Within RPBE, BPS2O2 [C2] (remark: doubtful: it includes the strain energy of another functional's geometry) is found to have a formation energy per atom of -1.0 eV atom⁻¹.
orthorhombic Hf2Ta2WC5 [Imm2, #44] was studied in GGA-PBEsol, where its formation energy per atom equals -0.7 eV atom⁻¹.
Within GGA-PBEsol, Ga2Al3As5 [R3m] (remark: doubtful: it includes the strain energy of another functional's geometry) is found to have a formation energy per atom of -0.4 eV atom⁻¹.
rhombohedral ScNbPS2 [R3m, #160] was studied in GGA-PBE (remark: doubtful: it includes the strain energy of another functional's geometry), where its formation energy per atom equals -1.3 eV atom⁻¹.
Within PBE+D3(BJ), monoclinic Y2C2IBr [Cm, #8] is found to have a formation energy per atom of -1.2 eV atom⁻¹.
orthorhombic Sb2Se3 [Pnma] was studied in rev-vdW-DF2, where its formation energy per atom equals -0.3 eV atom⁻¹. Measurements on Sb2Se3 (Pnma) find a formation enthalpy of -127.9 kJ/mol (powder, 298.15 K, direct-synthesis block calorimetry).
Within MACE-MPA-0 (machine-learned potential), a sheet of rhombohedral GeSb2Se4 [R3m, #160] (number of layers: 1) (remark: doubtful: it includes the strain energy of another functional's geometry) is found to have a formation energy per atom of -0.2 eV atom⁻¹.
rhombohedral AuAg3 [R-3m, #166] was studied in PET-OMat-S (machine-learned potential), where its formation energy per atom equals 0.0 eV atom⁻¹.
trigonal YAl2N3 [P-3m1, #164] was studied in GGA-PBEsol, where its formation energy per atom equals -1.4 eV atom⁻¹.
Within GGA-PBEsol, BaSrHfPbO6 [Pmmm] is found to have a formation energy per atom of -2.6 eV atom⁻¹.
Within r²SCAN, a sheet of rhombohedral InGaSe2 [R3m, #160] (number of layers: 1) (remark: doubtful: it includes the strain energy of another functional's geometry) is found to have a formation energy per atom of -0.7 eV atom⁻¹.
Within GGA-PBEsol, monoclinic InBGa4Al6Sb12 [Cm, #8] is found to have a formation energy per atom of 0.0 eV atom⁻¹.